formula  symmetry  case  functional  remark  result  expt.
ZnTiPt₂  Fm3̄m  -  r2SCAN+SOC  -  near-Fermi-level density of states (DOS, window half-width ≈ 0.2 eV) 0.629 states/eV per atom; ⟨v_F⟩ 4.626 10⁵ m/s  -
HInO₂  Pmn2₁  -  PBEsol  -  calculated E_g 1.68 eV  optical gap = 3.7 eV (at an unstated temperature, by diffuse reflectance, on a powder)
GdZnPb  P6₃/mmc  -  PBEsol  doubtful  near-Fermi-level density of states (DOS, window half-width ≈ 0.2 eV) 0.842 states/eV per atom; electron spin polarization in an energy window around E_F -44.10 %  -
germanium telluride  -  free-standing 2D crystal, +1% equibiaxial in-plane strain  HSE03  -  calculated minimum vertical band gap 0.969 eV  -
Sc₃Y₂N₅  R3̄m  in the Sc₃In₂N₅ lattice  PBE  -  average nearest-neighbour interatomic distance 2.280 Å; ⟨d⟩ from the Y site to its 6 NNs 2.354 Å  -
ordered Ga₀.₁₂₅Al₀.₈₇₅P  Pm  -2% axial strain in the [010] direction  r2SCAN  without LO-TO splitting  maximum zone-center phonon frequency (no LO-TO splitting) 446 1/cm  -
yttrium orthoaluminate  R3̄c  +0.5% (0001) biaxial strain  PBEsol  -  frequency of the lowest Γ-point optical mode (negative values denote imaginary frequencies) 32.79 1/cm; direction-averaged optical dielectric constant 4.280; directionally averaged long-wavelength refractive index 2.069; refractive index difference n_e − n_o -0.051  unstrained YAlO3 (Pnma): refractive index = 1.95 (single crystal, at 370 nm, Ce-activated), size of the birefringence = 0.017 (single crystal, at 589 nm); unstrained YAlO3 (orthorhombic distorted perovskite (Pbnm), Pnma): electronic permittivity = 3.7 (single crystal, along c, 300 K, spectroscopic ellipsometry)
Ga₃Al₃Sb₃Bi₂As  Cm  under 6 GPa pressure  LDA  -  V/N 25.4 A^3/atom  -